Lattice thermal conductivity at 300 K, by material and method

B20 CoSi (P213)
- calculated, r2SCAN: 16 W/(m K)
- measured: 12.5 W/(m K) (thermal conductivity, polycrystal, 295 K, less the electrons' part, steady state)
- measured: 20.6 W/(m K) (thermal conductivity, 293 K)
- measured: 14.32 W/(m K) (thermal conductivity, 293 K)
- measured: 19 W/(m K) (thermal conductivity, thermoelectric material)

KMgBi (P4/nmm)
- calculated, PET-MAD-S 1.6 (machine-learned potential): 2.887 W/(m K)
- calculated, r2SCAN: 2.858 W/(m K)
- calculated, PBEsol: 2.387 W/(m K)
- calculated, r2SCAN+rVV10: 3.2 W/(m K)
- calculated, Boltzmann equation in r2SCAN: 2.8 W/(m K)
- measured: 3.4 W/(m K) (thermal conductivity, single crystal, in the basal plane, 300 K, steady-state heater and sink)
- measured: 0.929 W/(m K) (thermal conductivity, single crystal, along c, 300 K, steady-state heater and sink)

scheelite-type PbMoO4
- calculated, PBEsol: 1.346 W/(m K)
- calculated, PET-OMat-S (machine-learned potential): 0.878 W/(m K)
- calculated, PET-MAD-S 1.6 (machine-learned potential): 1.224 W/(m K)
- calculated, r2SCAN: 1.306 W/(m K)
- calculated, PET-OMAD-S (machine-learned potential): 1.268 W/(m K)
- calculated, Boltzmann equation in PBEsol: 1.38 W/(m K)
- calculated, Boltzmann equation in r2SCAN: 1.33 W/(m K)
- calculated, Boltzmann equation in the hybrid HSE06: 0.881 W/(m K)
- measured: 1.5 W/(m K) (thermal conductivity, 295 K, quoted from Pinnow et al.)

kesterite-type Cu2ZnSnS4
- calculated, r2SCAN: 9.545 W/(m K)
- calculated, Boltzmann equation in PET-MAD, on a structure that the potential relaxed and DFT didn't, by the Boltzmann equation in a learned potential: 6.61 W/(m K)
- calculated, PET-OMat-S (machine-learned potential): 7.723 W/(m K)
- calculated, Slack's formula on r2SCAN's elastic constants: 3.6 W/(m K)
- calculated, PBEsol: 12.46 W/(m K)
- calculated, PET-OMAD-S (machine-learned potential): 9.957 W/(m K)
- calculated, Boltzmann equation in r2SCAN: 9.38 W/(m K)
- calculated, Boltzmann equation in the hybrid HSE06, by the Boltzmann equation in HSE06: 8.52 W/(m K)
- measured: 4.72 W/(m K) (thermal conductivity, 300 K)

1T-PtSe2 (P-3m1)
- calculated, r2SCAN+rVV10: 37 W/(m K)
- measured: 39.3 W/(m K) (thermal conductivity, in the basal plane, 119 nm thick flake, from Eg mode, optothermal Raman)
- measured: 38.9 W/(m K) (thermal conductivity, in the basal plane, 42 nm thick flake, from Eg mode, optothermal Raman)

CaMgSi2O6 (C2/c)
- calculated, Boltzmann equation in PET-OMat, on a structure that the potential relaxed and DFT didn't, by the Boltzmann equation in a learned potential: 6.02 W/(m K)
- measured: 5.02 W/(m K) (thermal conductivity, diopside, polycrystal, 298 K, average over crystal orientations)
- measured: 4.3 W/(m K) (thermal conductivity, diopside, polycrystal, 298 K)
- measured: 6.65 W/(m K) (thermal conductivity, 300 K)

cubic BN
- calculated, r2SCAN+rVV10: 833.4 W/(m K)
- calculated, r2SCAN: 836 W/(m K)
- calculated, PBEsol: 887.7 W/(m K)
- calculated, Boltzmann equation in the hybrid HSE06: 971 W/(m K)
- calculated, rev-vdW-DF2: 818.5 W/(m K)
- calculated, Boltzmann equation in r2SCAN+rVV10: 867.9 W/(m K)
- calculated, Boltzmann equation in r2SCAN: 849.9 W/(m K)
- calculated, PET-MAD-S 1.6 (machine-learned potential): 839.2 W/(m K)
- measured: 740 W/(m K) (thermal conductivity, cubic, 296 K)
- measured: 6 W/(cm K), or 600 W/(m K) (thermal conductivity, cubic, 300 K)
- measured: 760 W/(m K) (thermal conductivity, cubic, 300 K)
- measured: 748 W/(m K) (thermal conductivity, cubic, 300 K)

CdIn2Te4 (I-4)
- calculated, Boltzmann equation in PET-MAD, on a structure that the potential relaxed and DFT didn't, by the Boltzmann equation in a learned potential: 2.86 W/(m K)
- measured: 1.2 W/(m K) (thermal conductivity, 300 K)